crystal & space group & system & theory & remark & result & measured \\
\hline
InAl7P8 & Cm & As substituting for P (site 4 of 8), 1 in 24 & r²SCAN & - & cell parameter a 6.774 Å; unit-cell parameter b 3.911 Å; c 25.68 Å; average distance from the dopant site to its 4 nearest neighbors 2.486 Å; change in average atomic volume 0.451 % & - \\
W2CrS4Se2 & P3m1 & - & r²SCAN+rVV10 & - & cell parameter a 3.176 Å; c 19.52 Å & - \\
CrMg3Pt12 & P4/mmm & Pt-site Co (site 3 of 5), site fraction 1/24 & PBEsol & - & cell parameter a 3.889 Å; c 15.52 Å; average distance from the dopant site to its 12 nearest neighbors 2.730 Å; change in average atomic volume -0.715 % & - \\
O7Rb2Se2 & C2/c & - & HSE06 & - & cell parameter a 13.50 Å; unit-cell parameter b 7.936 Å; c 7.871 Å & - \\
Li2MnBr4 & Cmmm & Zn substituting for Li, 1 in 8 & r²SCAN & - & cell parameter a 7.871 Å; unit-cell parameter b 11.11 Å; c 3.891 Å; average distance from the dopant site to its 6 nearest neighbors 2.850 Å; change in average atomic volume 2.078 % & - \\
Ag2GeS3 & Cmc21 & S-site Br (next to 1 Ge), site fraction 1/24 & r²SCAN & - & cell parameter a 11.82 Å; unit-cell parameter b 7.036 Å; c 6.542 Å; mean distance between the dopant and the closest atom 2.530 Å; change in average atomic volume 1.362 % & - \\
C40 CrSi2 & P6222 & - & r²SCAN & - & cell parameter a 4.366 Å; c 6.316 Å; ρ 5.167 g/cm^3; mean NN distance 2.453 Å; closest atom–atom distance 2.452 Å & a = 4.42 Å (γ hP9), density = 5 g/cm³ (hexagonal, theoretical density) \\
La2Sc & - & (110)-oriented film, approximately 10 Å thick & PBEsol & - & cell parameter a 5.090 Å; unit-cell parameter b 14.16 Å; mean NN distance 3.224 Å; vertical height h between the lowest and highest atoms 7.488 Å & - \\
CrMoV2 & Fm-3m & - & r²SCAN & - & cell parameter a 5.963 Å & - \\
CaO3Sn & R-3 & - & r²SCAN & - & cell parameter a 5.516 Å; c 15.34 Å & a = 5.487, c = 15.287 Å (diffraction) \\
ordered Ga0.5Al1.5NAs & Cmm2 & - & PBEsol & - & cell parameter a 6.978 Å; unit-cell parameter b 7.188 Å; c 5.049 Å; ρ 4.308 g/cm^3; mean NN distance 2.087 Å; mean interatomic distance between arsenic and its 5 nearest neighbouring atoms 2.583 Å & - \\
GaN & P42/mnm & In substituting for Ga, 1 in 16 & HSE06 & - & cell parameter a 5.505 Å; c 3.204 Å; average distance from the dopant site to its 4 nearest neighbors 2.111 Å; change in average atomic volume 1.999 % & - \\
Cd5HgS3Se3 & P3m1 & - & r²SCAN & - & cell parameter a 4.260 Å; c 20.84 Å & - \\
Hf3Zr2C2N3 & I4mm & - & r²SCAN & - & cell parameter a 3.250 Å; c 23.00 Å & - \\
BMn & Cmcm & - & r²SCAN & - & cell parameter a 2.973 Å; unit-cell parameter b 7.623 Å; c 2.944 Å; ρ 6.544 g/cm^3; mean NN distance 1.987 Å; closest atom–atom distance 1.804 Å & a = 3.01, b = 7.639, c = 2.942 Å (single crystal, single-crystal X-ray diffraction, on the paper's own axes); BMn (Pnma): density = 6.2 g/cm³ (288 K) \\
In2Ge2O7 & Fd-3m & Br substituting for O (4-fold site), 1 in 28 & r²SCAN & - & cell parameter a 9.967 Å; average distance from the dopant site to its 4 nearest neighbors 2.527 Å; change in average atomic volume 7.189 % & - \\
C2MoNb2Ta & P3m1 & Ta-site Mn, site fraction 1/4 & r²SCAN & - & cell parameter a 3.097 Å; c 9.714 Å; average distance from the dopant site to its 3 nearest neighbors 2.129 Å; change in average atomic volume -1.217 % & - \\
Ga2Se4Zn & P-42m & Se-site Bi, site fraction 1/16 & HSE06 & - & cell parameter a 5.510 Å; c 5.741 Å; average distance from the dopant site to its 3 nearest neighbors 2.699 Å; change in average atomic volume 2.588 % & - \\
Fe3Ni5Pt2 & P4/mmm & Ni-site Al (site 2 of 3), Al doping level: 20% & PBEsol & - & cell parameter a 2.634 Å; c 17.29 Å; average distance from the dopant site to its 12 nearest neighbors 2.598 Å; change in average atomic volume 2.131 % & - \\
Au2Ni3Sn2 & R-3m & - & r²SCAN & - & cell parameter a 4.320 Å; c 20.40 Å & - \\
HfIrGe & Pnma & - & r²SCAN & - & cell parameter a 6.514 Å; unit-cell parameter b 4.022 Å; c 7.527 Å; ρ 14.93 g/cm^3; mean NN distance 2.594 Å; closest atom–atom distance 2.491 Å & a = 6.49, b = 4.014, c = 7.52 Å (polycrystal, 295 K, powder XRD, on the paper's own axes) \\
S6Sc5Y & C2/m & - & r²SCAN & - & cell parameter a 6.453 Å; unit-cell parameter b 11.16 Å; c 6.452 Å & - \\
AgCu5Sn2 & Pmm2 & Sb substituting for Sn (site 2 of 2), 25% Sb & r²SCAN & - & cell parameter a 4.326 Å; unit-cell parameter b 5.778 Å; c 4.823 Å; average distance from the dopant site to its 12 nearest neighbors 2.862 Å; change in average atomic volume 0.862 % & - \\
MgTe & R3m & As substituting for Te (site 1 of 3), 1 in 21 & HSE06 & - & cell parameter a 4.579 Å; c 33.24 Å; average distance from the dopant site to its 4 nearest neighbors 2.695 Å; change in average atomic volume -0.687 % & - \\
BaPtSn3 & Fmm2 & - & r²SCAN & - & cell parameter a 6.983 Å; unit-cell parameter b 6.996 Å; c 11.12 Å; ρ 8.419 g/cm^3; mean NN distance 2.863 Å; mean interatomic distance between barium and its 17 nearest neighbouring atoms 3.744 Å & - \\
HfZr2STe5 & Cm & - & r²SCAN+D3(BJ) & - & cell parameter a 15.02 Å; unit-cell parameter b 3.909 Å; c 9.586 Å; ρ 6.393 g/cm^3; mean NN distance 2.769 Å; conventional unit-cell parameter β 107.9 deg & - \\
CdC2O4 & P21/c & P substituting for C, 1 in 8 & HSE06 & - & cell parameter a 5.905 Å; unit-cell parameter b 5.494 Å; c 6.438 Å; average distance from the dopant site to its 2 nearest neighbors 1.494 Å; change in average atomic volume 1.452 % & - \\
Sr3Ti2RuO9 & P-3m1 & Rb substituting for Sr (site 2 of 2), 1 in 6 & r²SCAN & - & cell parameter a 5.542 Å; c 6.792 Å; average distance from the dopant site to its 12 nearest neighbors 2.809 Å; change in average atomic volume 0.555 % & - \\
AsFe2NSr & Cmcm & As-site Ni, site fraction 1/6 & r²SCAN & - & cell parameter a 3.857 Å; unit-cell parameter b 11.16 Å; c 7.265 Å; average distance from the dopant site to its 6 nearest neighbors 2.431 Å; change in average atomic volume 10.76 % & - \\
Co3FeGa4 & P4/mmm & - & r²SCAN & doubtful & cell parameter a 2.833 Å; c 11.94 Å; ρ 8.866 g/cm^3; mean NN distance 2.480 Å; mean interatomic distance between cobalt and its 8 nearest neighbouring atoms 2.462 Å & - \\
SbTe & P-3m1 & Li substituting for Sb (site 2 of 3), 16.7% Li & r²SCAN+D3(BJ) & - & cell parameter a 4.221 Å; c 23.46 Å; average distance from the dopant site to its 6 nearest neighbors 2.922 Å; change in average atomic volume -6.390 % & - \\
CsCdZn3As3 & Pmm2 & Ga substituting for Zn (site 2 of 3), 1 in 12 & r²SCAN & - & cell parameter a 4.226 Å; unit-cell parameter b 4.417 Å; c 10.62 Å; average distance from the dopant site to its 4 nearest neighbors 2.569 Å; change in average atomic volume 0.753 % & - \\